DFT results

r2SCAN+rVV10 run on HfSn3O5 (space group P2_1/c, no. 14) finished: cohesive energy per atom = 5.68 eV atom⁻¹
r2SCAN+U run on CsRbTl2Fe2Cr2V2O10(PO4)2 (space group P2_1/m, no. 11) finished: stabilisation energy of spiral magnetic order with respect to the lowest-energy collinear order = 0.8 meV per magnetic atom, angular deviation δθ from collinearity for the nearest twisted spin pair in the magnetic spiral = 86 degrees
r2SCAN+rVV10 run on YMnAsTe (space group Pmmn, no. 59) finished: magnetic moment = 0.0 μ_B/atom
the Hubbard-I limit (on PBEsol, with multiplets scaled to measurement) run on SmScS2 (space group R-3m, no. 166) finished: unoccupied 4f level position (EF = 0) = 0.25 eV, lanthanide valence in the Hubbard-I approximation = 3
r²SCAN run on CuMgGe3N5 (space group Cmcm, no. 63) finished: mass per unit volume = 4.95 g/cm^3, energy above the lowest-energy combination of other phases = 277 meV/atom, cohesive energy per atom = 4.21 eV atom⁻¹
r2SCAN+rVV10 run on NiSi2Se5F (space group P-1) finished: formation energy per atom = -0.7 eV atom⁻¹
r2SCAN+rVV10 run on Mg2Si3Te6S2 (space group C2, no. 5) finished: average volume per atom = 34 Å^3/atom
r²SCAN run on full-Heusler Mn2TiAl finished: average volume per atom = 13 Å^3/atom
r²SCAN run on Y2Re3Rh3B4 (space group P6/mmm, no. 191), treated as non-magnetic finished: formation energy per atom = -0.5 eV atom⁻¹
HSE run on CrTeI (space group R3m, no. 160) finished: theoretical E_gap = 1.3 eV
r2SCAN+U run on Mn5(HAsO4)2(AsO4)2·4H2O (space group C2/c) finished: average volume per atom = 11 Å^3/atom
r²SCAN run on Li2CoSn5 (space group C2) finished: average volume per atom = 24 Å^3/atom
r2SCAN+DMFT at 600 K with U = 2.7 eV and J = 0.48 eV run on La2Nb2O7 (space group Fd-3m), u: 2.7, j: 0.48, double counting: following, bands: r2scan, kelvin: 600 finished: proportion of states on the magnetic ions at the poorer edge of the DMFT band gap, defined as 0 if the gap is absent or set by a broad band = 0.00 %
r²SCAN run on AcCoNi4 (space group Cmmm) finished: theoretical E_gap = 0.0 eV
r²SCAN run on Cr2Ge (space group Cmcm, no. 63) finished: mass per unit volume = 6.40 g/cm^3, cohesive energy per atom = 3.59 eV atom⁻¹, total density of states (TDOS) at EF = 0.356 per eV per atom
r²SCAN run on K4HgCdAsP (space group R3m), (11-20) surface finished: surface energy σ = 0.3 J m-2
r²SCAN run on AlB2-type MnB2 (space group P6/mmm, no. 191) finished: mass per unit volume = 5.38 g/cm^3, energy above the lowest-energy combination of other phases = 3 meV/atom, cohesive energy per atom = 5.54 eV atom⁻¹, total density of states (TDOS) at EF = 0.08 per eV per atom; vs measured: density = 5.3 g/cm³
r²SCAN run on Sc2O3 (space group Immm, no. 71) finished: magnetic moment = 0.0 μ_B/atom
r2SCAN+rVV10 run on CuHfSnO5 (space group P2_1, no. 4) finished: formation energy per atom = -2.3 eV atom⁻¹
r²SCAN run on NaYV2O6 (space group Pmn2_1, no. 31) finished: average volume per atom = 10 Å^3/atom
r2SCAN+rVV10 run on GeTeSe (space group P21/c) finished: magnetic moment = 0.0 μ_B/atom
GGA-PBEsol run on Hf4VC3As2 (space group P-3m1, no. 164) finished: average volume per atom = 14 Å^3/atom
r²SCAN run on Li25PdTe13 (space group Pmmm, no. 47) finished: magnetic moment = 0.0 μ_B/atom
r2SCAN+rVV10 run on Sr5P2O2 (space group P42/mbc) finished: average volume per atom = 24 Å^3/atom
r2SCAN+rVV10 run on In2GeTe4 (space group I4, no. 79) finished: formation energy per atom = -0.2 eV atom⁻¹
r²SCAN run on BaBe2N2 (space group I4/mcm, no. 140), (103)-oriented surface finished: surface energy σ = 1.0 J m-2
GGA-PBEsol run on CrNb6O4 (space group P4/mmm, no. 123) finished: mass per unit volume = 7.81 g/cm^3, energy above the lowest-energy combination of other phases = 119 meV/atom, total density of states (TDOS) at EF = 0.71 per eV per atom
r²SCAN run on In2RuO5 (space group C2/m, no. 12) finished: max. atomic moment = 1.08 Bohr magnetons, saturation magnetic polarisation Js = 0.00 T, energy advantage of parallel spin alignment over the best alternative arrangement = -34 meV per magnetic atom
r2SCAN+rVV10 run on Sn3Se7 (space group P-1, no. 2) finished: theoretical E_gap = 0.0 eV
r2SCAN+U+rVV10 run on FeReF7 (space group Fmmm, no. 69) finished: average volume per atom = 14 Å^3/atom
HSE run on BaB4O7 (space group Pmn2_1, no. 31) finished: theoretical E_gap = 8.7 eV
PBEsol+DMFT at 600 K with a fixed double counting, paramagnetic run on CoMo2S4 (space group C2/m, no. 12), double counting: fixed, kelvin: 600 finished: PM-state E_gap (DMFT) = 0.0 eV, long-lived local magnetic moment (DMFT) = 1.40 Bohr magnetons, DMFT instantaneous local magnetic moment = 1.76 Bohr magnetons